DFT results

When unstrained HfIrSi (C37 (Co2Si type), Pnma) is measured, the band gap is 0 eV (a metal, no gap). PBEsol gives HfIrSi (P6̄2m, no. 189) (on the lattice of TiIrSi) a calculated energy band gap of 0.00 eV.
revTPSS predicts that vanadium digermanide (P6₂22, no. 180) has a calculated energy band gap of 0.00 eV.
r²SCAN predicts that Sn₂As₃O₁₀ (Cm, no. 8) has a calculated energy band gap of 0.00 eV.
TASK predicts that Mg2FeCu3 (R-3m) (remark: not the ground state) has a calculated energy band gap of 0.00 eV.
Experiment gives unstrained RhSn2 (C16, I4/mcm) a band gap of 0 eV (a metal, no gap). PBEsol+DMFT gives RhSn₂ (I4/mcm, no. 140) (+1% biaxial strain in the (001) plane) a calculated energy band gap of 0.00 eV.
LDA predicts that Hf₂V₃Co (R3̄m, no. 166) (at 5 GPa) has a calculated energy band gap of 0.00 eV.
r2SCAN+SOC gives MoZrN₂ (P6̄m2, no. 187) a calculated energy band gap of 0.00 eV.
OFR2 predicts that U₂RhCd₈ (P4/mmm, no. 123) has a calculated energy band gap of 0.00 eV.
r²SCAN predicts that MnCo₇ (P4/mmm, no. 123) has a calculated energy band gap of 0.00 eV.
When unstrained Bi2OS2 (tetragonal layered, CeOBiS2 type, P4/nmm) is measured, the band gap is 0.99 eV (powder, diffuse reflectance). rev-vdW-DF2 predicts that Bi₂OS₂ (P4/nmm, no. 129) (-1.5% biaxial strain in the (001) plane) has a calculated energy band gap of 0.93 eV.
WC gives HgZn₂Cd₂STe₄ (P1, no. 1) (P1 order with 50% unlike pairs) a calculated energy band gap of 0.51 eV.
LDA predicts that InAlPSb (P21/m) (+2% biaxial strain in the (001) plane, other dimensions held) has a calculated energy band gap of 0.00 eV.
LDA predicts that Pd₃In (Pm3̄m, no. 221) (+1.2% biaxial strain in the (110) plane) has a calculated energy band gap of 0.00 eV.
PBEsol+DMFT predicts that MoNi₃Cu₄ (P4̄m2, no. 115) has a calculated energy band gap of 0.00 eV.
PBEsol predicts that HfZrSnSe₆ (P3m1, no. 156) (at 0.5 GPa) has a calculated energy band gap of 0.00 eV.
HSE03 predicts that HfTaSe₃Te (Pm, no. 6) has a calculated energy band gap of 0.00 eV.
RS-DDH gives C₇H₄Br₂O (P2₁/m, no. 11) a calculated energy band gap of 3.59 eV.
PBEsol predicts that RhPd₃ (C2/m, no. 12) has a calculated energy band gap of 0.00 eV.
r²SCAN predicts that CsZnAs₃O₆ (R3, no. 146) has a calculated energy band gap of 3.40 eV.
In experiments on YN (Fm-3m), the band gap is 1.5 eV. DD-RSH-CAM gives rock-salt yttrium(III) nitride (Fm3̄m, no. 225) a calculated energy band gap of 1.11 eV.
HSE06 gives AuCuIn₂Se₂Te₂ (C2, no. 5) a calculated energy band gap of 0.29 eV.
HSE06 predicts that LT-TiPtGe (-0.75% uniaxial strain along [110]) has a calculated energy band gap of 1.61 eV.
HSE06 gives VAu₃ (P6₃/mmc, no. 194) (remark: not the ground state) a calculated energy band gap of 0.00 eV.
MN12-SX gives MgMnF₆ (P312, no. 149) a calculated energy band gap of 5.28 eV.